1T-PtS2 by optB86b-vdW -> computed band gap 0.30 eV; vs experiment: band gap = 0.95 eV (layer-type structure)
inverse spinel MgFe2O4 [No. 74] by rVV10 -> volume 10.6 Å³/atom; vs experiment: MgFe2O4 (P4122): volume = 9.98 Å³/atom (diffraction)
HoMnO3 [No. 185] by RPBE -> volume 12.8 Å³/atom; vs experiment: volume = 12.43 Å³/atom (diffraction)
zinc-blende InP [F-43m] by PBE+D3 -> isotropic shear modulus 31.3 GPa, isotropic Young's modulus 80.8 GPa, isotropic Poisson's ratio 0.293, elastic constant C11 91.7 GPa, elastic constant C12 51.8 GPa, elastic constant C13 51.8 GPa; vs experiment: shear modulus = 33 GPa, Young's modulus = 86 GPa, Poisson's ratio = 0.36, C11 = 102.2 GPa (single crystal, 298 K), C12 = 57.6 GPa (cubic ZnS structure)